Simulation summary

[Stillinger-Weber (force field)] Hg6S3Te2Se (P31m): elastic constant C44 = 17.16 GPa, Poisson's ratio (Hill average) = 0.353, longitudinal speed of sound in a polycrystal = 3.116 km/s, transverse speed of sound in a polycrystal = 1.485 km/s, elastic Debye temperature = 163.4 K
[DFT (PBEsol)] Ge3Si3N8 (P-6), +2% biaxial strain in the (0001) plane, other dimensions held: mean distance to the nearest neighbour = 1.787 Å, shortest distance from Ge to its first shell of neighbours = 1.839 Å, longest distance from Ge to its first shell of neighbours = 1.884 Å
[PET-OMAD-S (machine-learned potential)] hexagonal cesium magnesium chloride (P6_3/mmc): lowest optical phonon at the zone centre (negative if imaginary) = 30.31 cm⁻¹
[DFT (PBE)] Nb2TaAsP2 (Cm), uniaxial strain ∥ [100]: +1%: lattice constant a = 12.15 Å, lattice constant b = 3.370 Å, lattice constant c = 10.14 Å, density = 8.404 g/cm³, mean distance to the nearest neighbour = 2.557 Å, shortest distance from Ta to its first shell of neighbours = 2.551 Å
[WC] Pb2HfSnO6 (Amm2) (remark: doubtful: it includes the strain energy of another functional's geometry): formation energy = -2.03 eV per atom
[GW (G0W0@PBE)] epsilon-iron monosilicide (P2_13), +2% (111) biaxial strain (remark: doubtful: the step to a band edge, which was taken from another method's bands, may not hold here): theoretical smallest direct gap = 0.170 eV [experimental value: unstrained FeSi (P213): smallest direct gap = 0.08 eV (single crystal, 4.2 K, infrared reflectivity and THz spectroscopy)]
[DFT (PBEsol)] AlSc2InO6 (R3), +1.5% (0001) biaxial strain: theoretical band gap = 3.44 eV
[r2SCAN meta-GGA] Co2Hg2OF6 (I4_1/amd): largest spin moment on one atom = 2.800 μB
[WC] PbTiSr2O6 (I4/m) (remark: doubtful: it includes the strain energy of another functional's geometry): formation energy = -2.47 eV per atom
[DFT (PBEsol)] wadsleyite (magnesium orthosilicate), uniaxial ε_[001] = +1%, ε⊥ = 0 (remark: doubtful): hole mass (harmonic mean over directions) = 2.268 m_e
[revPBE+D3(BJ)] AlInS3 (Cm), uniaxial strain ∥ [010]: -1%: theoretical smallest direct gap = 1.694 eV
[DFT (PBE)] hcp ruthenium (P6_3/mmc): volume = 13.8 Å³ per atom [experimental value: volume = 13.55 Å³/atom (diffraction)]
[DFT-LDA] PtAlPb (Imma): lattice constant a = 5.605 Å, lattice constant b = 6.092 Å, lattice constant c = 6.643 Å, density = 12.57 g/cm³, mean distance to the nearest neighbour = 2.704 Å
[MACE-MPA-0 (machine-learned potential)] AlCuNiAg (P4mm) (remark: without LO-TO splitting): highest zone-center phonon frequency = 268 cm⁻¹
[DFT (PBEsol)] CuScOTe (Pmm2), +1% (001) biaxial strain: longest distance from Te to its first shell of neighbours = 2.539 Å, strain normal to the (001) plane = -0.920 %
[DFT (PBEsol)] ZnPtMg (Imma): formation energy = -0.63 eV per atom
[DFT (PBE)] Zn4MgO5 (Cm), +2% (100) biaxial strain: longest distance from O to its first shell of neighbours = 2.025 Å, strain normal to the (100) plane = -2.068 %
[DFT (PBE)] MoWSe4, 2D form: mean distance to the nearest neighbour = 2.543 Å, height between the outermost atoms = 3.349 Å, lattice constant a = 3.319 Å, lattice constant b = 5.750 Å, mean distance from the Se site to its 3 nearest neighbours = 2.544 Å
[DFT (PBEsol)] Bi2O2S (I4/mmm) (remark: without LO-TO splitting): highest zone-center phonon frequency = 455 cm⁻¹
[DFT (PBEsol)] FeCo3PdNi3 (P-4m2), -1.2% uniaxial strain along [001]: density of states within about 0.2 eV of the Fermi level = 1.117 states/eV per atom, spin polarisation near the Fermi level = -69.09 %, largest spin moment on one atom = 2.576 μB
[DFT (PBEsol)] rock-salt strontium sulfide (Fm-3m) (remark: without LO-TO splitting): highest zone-center phonon frequency = 185 cm⁻¹ [experimental value: zone-centre TO phonon = 185 cm⁻¹]
[DFT (PBE)] HfCoGa5 (P4/mmm), +1% biaxial strain in the (001) plane: lattice constant a = 4.195 Å, lattice constant c = 6.583 Å, density = 8.399 g/cm³, mean distance to the nearest neighbour = 2.589 Å, shortest distance from Co to its first shell of neighbours = 2.466 Å, longest distance from Co to its first shell of neighbours = 2.466 Å
[DFT (PBEsol)] zinc-blende beryllium oxide: formation energy = -2.83 eV per atom [experimental value: BeO (P63mc): formation enthalpy = -3.17 eV/atom (from combustion enthalpy of the element)]
[Stillinger-Weber (force field)] Zn5CdS5Se (P3m1), -1% (11-20) biaxial strain: volume = 20.9 Å³ per atom
[DFT (PBE)] MgZnO2 (P-4m2), +1% biaxial strain in the (001) plane: volume = 12.3 Å³ per atom
[GW (G0W0@PBE)] 1T-hafnium diselenide, +2.4% shear deformation between [11-20] and [0001]: theoretical band gap = 0.82 eV [experimental value: HfSe2 (P-3m1): band gap = 1.13 eV (n-type)]
[SevenNet-l3i5 (machine-learned potential)] CuSnO3 (R32): lowest optical phonon at the zone centre (negative if imaginary) = 70.96 cm⁻¹
[PBE+D3(BJ)] Ga2TeSe (P-6m2), -2.4% (0001) biaxial strain: volume = 26.3 Å³ per atom
[DFT-LDA] stannite-type CZTSe, (001) in-plane biaxial strain of +1.6%, no out-of-plane cell relaxation: energy relative to the unstrained cell = 5.100 meV/atom, mean in-plane stress, positive in tension = 2.312 GPa
[GLLB-SC] Al2BN3 (P6_3mc), at 8 GPa: hole mass (harmonic mean over directions) = 0.865 m_e
[DFT (PBEsol)] B3 aluminum arsenide, at 3 GPa: mean electron effective mass = 0.30 electron masses [experimental value: AlAs (F-43m) at ambient pressure: electron mass = 0.71 m_e (low temperature)]
[r²SCAN+D3(BJ)-ATM] Sn3ZrS8 (R-3m), uniaxial ε_[0001] = +1.6%, ε⊥ = 0 (remark: without LO-TO splitting): highest zone-center phonon frequency = 332 cm⁻¹